Computed values

Compound, Space group, System, Functional, Theoretical electronic band gap [eV], experiment
trigonal ScAlBN3, #156, -, GW (G0W0@PBE), 3.9, -
cubic GeTiO3, -, -, HSEsol, 3.1, -
orthorhombic NaAgGeO3, #25, -, PBE0@PBE, 2.6, -
β-CdIn2Se4, #82, -, AM05, 1.0, "band gap = 1.3 eV (β, indirect, absorption edge)"
rhombohedral InLiH2F2, #160, at 2 gigapascals, DFT (PBEsol), 1.9, -
trigonal KAgCl2, #164, -, DFT-LDA, 2.7, -
orthorhombic SbSeI, #62, -, HSE06@PBE, 2.0, "optical gap = 1.66 eV (single crystal, 300 K, optical transmission)"
Zn8S7Se, P3m1, -, mBJ, 3.3, -
rhombohedral ordered Al0.75Ga0.25H3, #166, -, DFT-LDA, 1.6, -
trigonal Ga2AlN3, #156, uniaxial strain ε = -1.5% along [11-20], DFT-LDA, 2.5, "Ga2AlN3 (alloy, P63mc): band gap = 4.09 eV (film, photoluminescence peak)"
cubic AsTe, #225, "biaxial ε_∥ = +1%, (111) plane", DFT (PBEsol), 0.0, -
tetragonal TlKMnF4, #107, -, HSE06 hybrid DFT, 3.3, -